When Pb$_2$FeAsO$_6$ (space group Fm$\bar{3}$m) (under 5 GPa) is calculated with PET-OMat-S (machine-learned potential), the volume is 11.8 Å³/atom.

When h-tungsten trioxide (space group P6/mmm) is calculated with PET-OMat-S (machine-learned potential), the volume is 15.7 Å³/atom. Experiment gives it a volume of 14.99 Å³/atom (diffraction).

When SnSi$_3$Ge$_4$ (space group I$\bar{4}$2m) (shear strain of +3.6% between the [001] and [110] directions) is calculated with SevenNet-0 (machine-learned potential), the energy relative to the unstrained cell is 2.512 meV/atom and the shear stress is 0.955 GPa.

When hexagonal lanthanum oxide (space group P$\bar{3}$m1) ((11$\bar{2}$0) in-plane biaxial strain of -4.5%) is calculated with r2SCAN meta-GGA, the mean electron effective mass is 1.09 m_e.

We ran DFT (PBE) on Ru3Co2Ni (space group P4/mmm) (on the lattice of Fe3Co2Ni) and found that its net magnetic moment is 0.53 μB/atom.

We ran DFT (PBEsol) on Ta3NbN4O4 (space group Cm) and found that its mean electron effective mass is 1.20 m_e.

We ran MACE-MPA-0 (machine-learned potential) on IrNi3Si8 (space group R-3m) and found that its formation energy is -0.38 eV/atom.

We ran rev-vdW-DF2 on MgGeF$_4$ (space group Pmn2$_1$) and found that its lattice constant a is 3.652 Å, its lattice constant b is 6.039 Å, its lattice constant c is 6.450 Å, its density is 4.038 g/cm³ and its mean distance to the nearest neighbour is 2.008 Å.

When gallium phosphide (space group R$\bar{3}$m) ((11$\bar{2}$0) in-plane biaxial strain of +1%) is calculated with r2SCAN meta-GGA, the volume is 20.7 Å³/atom. In the lab, unstrained GaP (F-43m) shows a volume of 20.24 Å³/atom (diffraction).

When MoRu$_2$Co$_3$ (space group P3m1) is calculated with MACE-MPA-0 (machine-learned potential), the bulk modulus is 235 GPa.

We ran revPBE on Zr$_3$Sc (space group Pm$\bar{3}$m) (in the CeZr$_3$ lattice) (remark: doubtful) and found that its density of states at the Fermi level is 1.835 states/eV per atom.

We ran r²SCANh on monoclinic ordered GeS0.25Se0.25Te0.5 (space group #8) (remark: doubtful: it includes the strain energy of another functional's geometry) and found that its energy relative to the Pm order with 33% unlike pairs is 1.636 meV/atom.

We ran DFT (PBE) on ZrMoN$_2$ (space group P$\bar{6}$m2) ((0001) in-plane biaxial strain of -0.75%) and found that its volume is 11.1 Å³/atom.

When ZrNbO4 (space group P-4m2) is calculated with DFT (PBEsol), the volume is 10.7 Å³/atom.

We ran MACE-MPA-0 (machine-learned potential) on ZrHfCu$_2$ (space group Pmma) (under 8 GPa) and found that its volume is 16.4 Å³/atom.

We ran WC on HfZrN$_2$ (space group P$\bar{6}$m2) and found that its density of states within about 0.2 eV of the Fermi level is 0.284 states/eV per atom and its mean Fermi velocity is 5.690 10⁵ m/s.

We ran optB88-vdW on TaMoS$_4$ (space group Pm) and found that its formation energy is -1.19 eV/atom.

When cubic perovskite yttrium orthoaluminate is calculated with r2SCAN meta-GGA, the theoretical smallest direct gap is 4.012 eV.

When SnBiSbTe$_4$ (space group R3m) is calculated with r²SCAN+rVV10, the theoretical smallest direct gap is 0.433 eV.

We ran DFT (PBE) on CuAlSSe (space group Cc) and found that its volume is 20.5 Å³/atom.

We ran PET-MAD-S 1.6 (machine-learned potential) on Ca$_3$Zr$_3$In$_2$N$_2$ (space group P$\bar{4}$m2) and found that its lowest optical phonon at the zone centre (negative if imaginary) is 88.39 cm⁻¹.

We ran WC on Mn$_2$Co$_2$PdNi$_3$ (space group Pmm2) and found that its density of states within about 0.2 eV of the Fermi level is 1.230 states/eV per atom, its spin polarisation near the Fermi level is 12.20 % and its largest spin moment on one atom is 3.412 μB.

We ran DFT (PBE) on HgZnTe2 (space group P3m1) and found that its lattice constant a is 4.528 Å, its lattice constant c is 22.31 Å, its density is 6.556 g/cm³ and its mean distance to the nearest neighbour is 2.747 Å.

When Mn$_6$CuZnN$_2$ (space group P4/mmm) is calculated with DFT-LDA (remark: doubtful), the net magnetic moment is 0.60 μB/atom.